Computed values

| Compound | Symmetry | Case | observed | Method | Remark | Result |
|---|---|---|---|---|---|---|
| cubic IrMn2Si | F-43m | - | - | PBEsol | without LO-TO splitting | ω_max(Γ) 310 cm^-1 |
| NbMoS2Se2 | Imm2 | neutral Nb vacancy (next to 4 S and 2 Se), 24-atom cell | - | HSE06 | - | density of states within about 0.4 eV of the Fermi energy 0.196 states/eV per atom |
| tetragonal zirconium monosulfide | I41md | - | ZrS (P4/nmm): volume = 19.88 Å³/atom (diffraction) | r2SCAN | - | average volume per atom 17.9 Å^3/atom |
| BaAg2Al | - | (11-20) film, about 11 Å thick (on the ordered crystal's own axes), with Au for the outermost Ag | - | BEEF-vdW | - | theoretical bandgap energy 0.00 eV |
| orthorhombic Ag3NiCo4 | Cmmm | - | - | LDA | - | density of states within about 0.4 eV of the Fermi energy 1.268 states/eV per atom; spin polarisation near the Fermi level -74.34 %; maximum spin magnetic moment on a single atom 1.662 μ_B; magnetocrystalline anisotropy energy E_MCA (positive favors an easy axis) -0.055 meV per atom; magnetocrystalline anisotropy energy density (positive for an easy axis) -0.718 MJ/m³; orbital magnetic moment μ_L of the most magnetic species 0.113 μ_B |
| monoclinic CuPd8La3 | Cm | - | - | r²SCAN-L | - | density of states within about 0.4 eV of the Fermi energy 0.429 states/eV per atom |
| orthorhombic VTaTi2O8 | Imm2 | - | - | HSE06 | - | maximum spin magnetic moment on a single atom 1.646 μ_B |
| tetragonal InCu2Sc2(100) | P4/mbm | 3.6 Å film | - | LDA | - | E_vac − E_F 3.69 eV |
| monoclinic FeMoCr2Ta2 | C2/m | - | - | PBEsol | - | average volume per atom 14.0 Å^3/atom |
| Sc4GeAs2Se | P2/m | Ti substituting for Sc (next to 3 As, 1 Ge and 2 Se), 12.5% Ti | - | r²SCAN+SOC | - | density of states within about 0.4 eV of the Fermi energy 0.289 states/eV per atom |
| CdHg2S3 | Cc | - | - | Stillinger-Weber (force field) | - | average volume per atom 25.0 Å^3/atom |
| monoclinic SnCoHf2 | P21/m | - | - | SG4 | - | theoretical bandgap energy 0.00 eV |